Computed values

According to HSE06, cubic AuSnSb (P2_13) has a near-Fermi-level density of states (DOS, window half-width ≈ 0.4 eV) of 0.273 states/eV per atom.
According to HSE06, orthorhombic BaAuSn (Pnma) has a near-Fermi-level density of states (DOS, window half-width ≈ 0.4 eV) of 0.490 states/eV per atom.
According to HISS, trigonal PdV7Ge4 (P-3m1) has a near-Fermi-level density of states (DOS, window half-width ≈ 0.4 eV) of 0.677 states/eV per atom.
According to LDA, orthorhombic TaW3Se8 (Imm2) has a near-Fermi-level density of states (DOS, window half-width ≈ 0.4 eV) of 0.284 states/eV per atom.
At the HISS level, Pt5Ni (P4/mmm) (spins alternating (001) planes) shows a near-Fermi-level density of states (DOS, window half-width ≈ 0.4 eV) of 0.460 states/eV per atom, a spin polarization P close to the Fermi level of -39.75 % and a highest spin moment of any atom of 1.421 Bohr magnetons.
According to TASK, trigonal HfAlNbN3 (P-3m1) (P-3m1 order with 0% unlike pairs) has a near-Fermi-level density of states (DOS, window half-width ≈ 0.4 eV) of 0.244 states/eV per atom.
According to r²SCAN, monoclinic La4Y2Ge3Se3 (Cm) has a near-Fermi-level density of states (DOS, window half-width ≈ 0.4 eV) of 0.316 states/eV per atom and a ΔE relative to the C2/m configuration of -3.758 meV per atom.
According to PBEsol+SOC, tetragonal NpCo2Si2 (I4/mmm) has a near-Fermi-level density of states (DOS, window half-width ≈ 0.4 eV) of 1.456 states/eV per atom, a highest spin moment of any atom of 2.862 Bohr magnetons and a magnitude of the largest atomic orbital magnetic moment of 2.859 Bohr magnetons.
According to r2SCAN-L, trigonal BaIrRhO6 (P312) has a near-Fermi-level density of states (DOS, window half-width ≈ 0.4 eV) of 0.613 states/eV per atom.
At the HSE06 level, monoclinic Ti6AlGa2N3 (C2/m) (C2/m order with 67% unlike pairs) shows a near-Fermi-level density of states (DOS, window half-width ≈ 0.4 eV) of 0.316 states/eV per atom.
At the PBEsol level, pyrochlore Lu2V2O7 (spins alternating (001) planes) shows a near-Fermi-level density of states (DOS, window half-width ≈ 0.4 eV) of 0.567 states/eV per atom, a highest spin moment of any atom of 0.858 Bohr magnetons and an energy relative to the solution obtained from ferromagnetic initial spins of 59.03 meV per V atom. As measured, Lu2V2O7 (Fd-3m) has an ordered moment of 0.95 μB (powder, for V, 5 K, SQUID saturation moment per V).
At the BEEF-vdW level, orthorhombic Ag13In3 (Amm2) shows a near-Fermi-level density of states (DOS, window half-width ≈ 0.4 eV) of 0.309 states/eV per atom.
According to r2SCAN+D3(BJ)+SOC, orthorhombic Mg2In4AlZnSn4 (I222) (-0.5% biaxial strain in the (010) plane) (remark: doubtful) has a near-Fermi-level density of states (DOS, window half-width ≈ 0.4 eV) of 0.338 states/eV per atom.
At the WC level, CrSnS2 (R-3m) (spins 120° spiral) shows a near-Fermi-level density of states (DOS, window half-width ≈ 0.4 eV) of 0.537 states/eV per atom, a highest spin moment of any atom of 2.509 Bohr magnetons and an E − E(FM start) of 0.092 meV per Cr atom.
At the r²SCAN level, rhombohedral RuCoSi4 (R-3m) shows a near-Fermi-level density of states (DOS, window half-width ≈ 0.4 eV) of 0.373 states/eV per atom.
At the PBEsol level, monoclinic Y6As2Sb3Bi (C2/m) (-1% biaxial strain in the (001) plane) shows a near-Fermi-level density of states (DOS, window half-width ≈ 0.4 eV) of 0.169 states/eV per atom, an energy relative to the unstrained structure of 2.163 meV per atom and a mean in-plane normal stress in the tension-positive convention of -1.240 GPa.
At the BEEF-vdW level, Pt5Cu2Al7 (Cmmm) shows a near-Fermi-level density of states (DOS, window half-width ≈ 0.4 eV) of 0.244 states/eV per atom.
At the LAK level, rhombohedral Ru2Co3Si10 (R-3m) (at 7.5 GPa) shows a near-Fermi-level density of states (DOS, window half-width ≈ 0.4 eV) of 0.347 states/eV per atom.
At the r²SCAN level, trigonal Ti3TaAl2C2 (P-3m1) shows a near-Fermi-level density of states (DOS, window half-width ≈ 0.4 eV) of 0.327 states/eV per atom.
At the BEEF-vdW level, Ti5TaPt6 (Cmmm) shows a near-Fermi-level density of states (DOS, window half-width ≈ 0.4 eV) of 0.942 states/eV per atom.
At the LDA level, monoclinic Cu2GeS3 (Cm) (Cm order) shows a near-Fermi-level density of states (DOS, window half-width ≈ 0.4 eV) of 0.334 states/eV per atom and a ΔE relative to the Imm2 configuration of 79.85 meV per atom.
At the PBEsol level, monoclinic Fe2Pd8Ga (C2/m) shows a near-Fermi-level density of states (DOS, window half-width ≈ 0.4 eV) of 0.757 states/eV per atom, a spin polarization P close to the Fermi level of -41.03 % and a highest spin moment of any atom of 3.139 Bohr magnetons.
According to HSE06, trigonal Ta2Re2STe7 (P3m1) (on the lattice of V2Re2STe7) has a near-Fermi-level density of states (DOS, window half-width ≈ 0.4 eV) of 0.330 states/eV per atom, a spin polarization P close to the Fermi level of 30.60 % and a highest spin moment of any atom of 0.949 Bohr magnetons.
At the PBEsol level, PdAgCuSe4 (Imma) shows a near-Fermi-level density of states (DOS, window half-width ≈ 0.4 eV) of 0.610 states/eV per atom.